In the lab, SO2 (Aea2) shows a volume of 18.45 Å³/atom (143 K, diffraction). With vdW-DF2, we obtain for SO2 in #41 a volume of 17.3 Å³ per atom.
With r2SCAN+D3(BJ), we obtain for C4H10N4S2 in #2 (at a pressure of 4 GPa) (remark: doubtful: the cell isn't fully relaxed) an electron effective mass of 2.29 electron masses.
With r2SCAN meta-GGA, we obtain for Hf2ZrNi4Si4 in #71 (+2% strain applied along the [001] axis) a lattice constant a of 3.813 Å, a lattice constant b of 6.333 Å, a lattice constant c of 12.84 Å, a density of 8.520 g/cm³, a mean distance to the nearest neighbour of 2.457 Å and a shortest distance from Ni to its first shell of neighbours of 2.341 Å.
With PET-OMAD-S (machine-learned potential), we obtain for rock-salt LuBi in Fm-3m (-1.5% uniaxial strain along [001], other dimensions held) an energy relative to the unstrained cell of 2.859 meV/atom and a uniaxial stress, positive in tension of -2.013 GPa.
With DFT (PBEsol), we obtain for Si4CGe3 in #156 a bulk modulus of 90 GPa.
With PET-MAD-S 1.6 (machine-learned potential), we obtain for TaMoSi2C4 in #156 (10% unlike-species pairs, P3m1 ordering) a formation energy of 0.02 eV per atom.
Calculations on Cs2K2Zn4Sb3P in Cm (+2.4% uniaxial strain along [001]) with SevenNet-0+D3(BJ) (machine-learned potential) yield a volume of 31.0 Å³ per atom.
As measured, Hf2InC (P63/mmc) has a band gap of 0 eV (211 MAX phase, a metal, no gap). With SCAN, we obtain for Hf2InC MAX phase a computed band gap of 0.00 eV.
With PET-MAD-S 1.6+D3(BJ) (machine-learned potential), we obtain for ZrPt2Se6 in #12 a bulk modulus of 38 GPa.
Calculations on CuAlSSe in I212121 (+1% biaxial strain in the (010) plane) with DFT-LDA yield a computed smallest direct gap of 1.480 eV.
With SevenNet-l3i5+D3(BJ) (machine-learned potential), we obtain for MgAgAlSe3 in Cm (Cm order with 57% unlike pairs) an energy relative to the Cm order with 71% unlike pairs of 59.27 meV/atom.
With HSE06+D3, we obtain for CS2 in #136 a volume of 31.0 Å³ per atom.
With MACE-MPA-0 (machine-learned potential), we obtain for Al4BN4As in #160 (remark: without LO-TO splitting) a highest zone-center phonon of 800 cm⁻¹.
With r2SCAN+rVV10, we obtain for CoI3 in #12 (+0.8% strain applied along the [010] axis) a longest distance from I to its first shell of neighbours of 2.605 Å and a mean transverse strain of -0.208 %.
With SevenNet-l3i5 (machine-learned potential), we obtain for ZrCo2Si3 in I4/mmm a formation energy of -0.71 eV per atom.
With r2SCAN+rVV10, we obtain for Na2Li2MgZnTe4 in #8 (+3.6% strain applied along the [010] axis) a hole mass (harmonic mean over directions) of 0.570 m_e, an energy relative to the unstrained cell of 4.743 meV/atom and a uniaxial stress, positive in tension of 1.564 GPa.
Calculations on NbSn2Se6 in C2/m (at 2 GPa) with r2SCAN+D3(BJ) yield a volume of 24.0 Å³ per atom.
With DFT-LDA, we obtain for Ca4FeNi2C5 in C2/m (remark: not the ground state) a magnetic moment of 0.14 μB per atom.
Calculations on HfTiAu2 in C2/m with r2SCAN meta-GGA yield a lattice constant a of 9.366 Å, a lattice constant b of 6.261 Å, a lattice constant c of 6.795 Å, a density of 14.20 g/cm³, a mean distance to the nearest neighbour of 2.848 Å and a β of the conventional cell of 133.3 °.
Calculations on CaZnAsH in #166 with DFT (PBEsol) yield an electron effective mass of 0.46 electron masses.
Calculations on Mn2Cl2BrI in Cm (spins up-up-down) with HSE06 hybrid DFT yield a largest spin moment on one atom of 4.574 μB and an energy relative to the parallel start of -0.857 meV per Mn atom.
With DFT (PBEsol), we obtain for Pd5P in #12 a lowest optical phonon at the zone centre (negative if imaginary) of 63.47 cm⁻¹.
With DFT (PBEsol), we obtain for InAl4As4Sb in #160 (-1% (0001) biaxial strain) an electron effective mass of 0.08 electron masses.
Calculations on NaAgC2 in #131 with HSE06 hybrid DFT yield a computed band gap of 2.54 eV.
Calculations on BaPd2Cd in #59 with TM (remark: doubtful: it includes the strain energy of another functional's geometry) yield a formation energy of -0.40 eV per atom.
Calculations on Rb4O8ICl3 in #44 (+1% strain applied along the [010] axis) with r2SCAN meta-GGA yield a volume of 20.6 Å³ per atom.
With DFT (PBEsol), we obtain for C10H8I2N2Pt in #15 a hole mass (harmonic mean over directions) of 2.797 m_e.
With r2SCAN meta-GGA, we obtain for Sn5SSe4 in #12 (at a pressure of 6 GPa) a volume of 24.4 Å³ per atom.
Calculations on Mn6ZnSn in Pm (at 4 GPa) with HSE06 hybrid DFT (remark: doubtful: the cells may be in different spin or electronic states, so their differences needn't come from the stated change) yield a density of states within about 0.2 eV of the Fermi level of 0.348 states/eV per atom, a spin polarisation near the Fermi level of 8.45 % and a largest spin moment on one atom of 3.828 μB.
Calculations on Sr3IrO6 in #225 with TPSS (remark: doubtful: it includes the strain energy of another functional's geometry) yield a formation energy of -1.97 eV per atom.
With WC, we obtain for CoPS in Pca21 a computed smallest direct gap of 1.539 eV.
With MACE-MPA-0 (machine-learned potential), we obtain for Ti5CrMn6 in Immm a lowest optical phonon at the zone centre (negative if imaginary) of 140.0 cm⁻¹.